Yb2S3 (R-3c): theory against experiment

Volume: expt.: 24.20 Å³/atom (diffraction); 23.80 Å³/atom (293 K, diffraction) | calculated: DFT-r2SCAN 24.37 Å³/atom
Density: expt.: 6.07 g/cm³ (hexagonal) | calculated: DFT-r2SCAN 6.03 g/cm³